formula; symmetry; case; method; result; measured
indium(I) iodide (100) surface; Cmcm, orthorhombic; thickness t = 9.5 Å; PET-OMAD-S (machine-learned potential); surface energy 0.17 J/m²; -
MnP-type palladium monosilicide (010) surface; -; thickness t = 5.2 Å; GGA-PBEsol; work function Φ 4.65 eV; -
Fe2AlGaF10; C2/m; -; PBE+D2; net spin moment 0.57 μB/atom; -
CaCu5; P6/mmm, hexagonal; -; PET-MAD-S 1.6 (machine-learned potential); E_form -0.12 eV atom⁻¹; -
2H-tin disulfide; P-3m1, trigonal; 2D sheet, 4 layers thick; PBE+D2; electron affinity χ 5.22 eV; SnS2 (P-3m1): electron affinity 4.16 eV (single crystal, 300 K, slight surface contamination, possible band bending, XPS and IPES)
TaHf5CN5; P3m1, trigonal; P-for-C substitution (PC), substitution level 1/4; GGA-PBEsol; density of states within about 0.4 eV of the Fermi energy 0.295 states/eV per atom; -
CZTS; I-42m, tetragonal; Ga-for-Sn substitution (GaSn), substitution level 1/4; GGA-PBE; "computed max. energy gap near EF 0.364 eV; computed electronic gap between occupied and empty levels 0.000 eV"; -
vanadium disulfide; P63/mmc, hexagonal; 2D sheet, 1 ML; PBE+D3(BJ); E_form -0.89 eV atom⁻¹; -
PbSnSTe; R3m; As substituting for Te, 1 in 7; GGA-PBE; "unit-cell parameter a 4.358 Å; c 21.40 Å; average distance from the dopant site to its 6 nearest neighbors 2.995 Å; relative variation of the volume per atom -3.884 %"; -
Hg2ZnTe3; Cm, monoclinic; Cd-for-Zn substitution (CdZn), substitution level 1/5; revPBE+D3; substitutional energy -0.06 eV; -
Ru2B3; P63/mmc, hexagonal; -; GGA-PBEsol; volume per atom 9.2 Å3/atom; volume 9.36 Å³/atom (diffraction)
Pt2GeSi; Pmc21, orthorhombic; -; PET-OMat-S (machine-learned potential); lowest ω_opt(Γ) (< 0 if imaginary) -33.14 1/cm; -
GeSi5C5Sn; R3, rhombohedral; B-for-Si substitution (BSi) (site 2 of 3), substitution level 1/10; mBJ; "computed max. energy gap near EF 2.003 eV; computed electronic gap between occupied and empty levels 0.000 eV"; -
Hf2Nb2C2PN; I4/mmm, tetragonal; -; GGA-PBEsol; "density of states within about 0.4 eV of the Fermi energy 0.403 states/eV per atom; Hill shear modulus 148.4 GPa; isotropic Young's modulus in the Voigt–Reuss–Hill (VRH) scheme 370.2 GPa; highest phonon frequency at q = 0 for the cell used in the calculation 649.1 1/cm; Poisson's ratio νH in the Hill approximation 0.247; polycrystalline longitudinal sound velocity 6.649 km s⁻¹"; -
LaPt2GeSi; P4/nmm; -; PET-MAD-S 1.6 (machine-learned potential); E_form -1.10 eV atom⁻¹; -
BiSbSTe2; R3m, rhombohedral; 2D sheet, 2 layers thick; revPBE+D3; cleavage energy 0.54 J/m²; -
fergusonite YNbO4; C2/c; (010) surface, 16.4 Å film; r2SCAN+D3(BJ)-ATM; electron affinity χ 3.57 eV; -
Ge3Si11C2; Cm, monoclinic; -; GGA-PBE; density of states within about 0.4 eV of the Fermi energy 0.111 states/eV per atom; -
Na4H3F; Pm-3m, cubic; -; rev-vdW-DF2; E_form -0.79 eV atom⁻¹; -
zinc silicate (010) surface; Pbam, orthorhombic; thickness t = 9.4 Å; GGA-PBE; computed band gap 2.07 eV; bulk Zn2SiO4 (willemite, R-3): band gap 5.4 eV
ScAgP2S6; P-31c; -; r2SCAN+D3(BJ); "unit-cell parameter a 6.151 Å; c 12.83 Å"; a = 6.174, c = 12.897 Å (diffraction)
Bi2SeS2; Pm, monoclinic; 2D sheet, 1 ML; PBE+D3(BJ); "mean NN distance 2.794 Å; vertical distance between the top and bottom atoms 6.961 Å; unit-cell parameter a 4.041 Å; b-axis lattice constant 6.995 Å"; -
WTi3Si3Ge; Pm; Al substituting for Si (next to 4 Ge, 2 Si, 4 Ti and 2 W), 8.33% Al; GGA-PBEsol; density of states within about 0.4 eV of the Fermi energy 0.603 states/eV per atom; -
Al4AsSb2P; Pm, monoclinic; neutral As-on-P antisite (AsP), supercell size: 32 atoms, reference: pure elements; PET-OMAD-S (machine-learned potential); formation energy 0.10 eV; -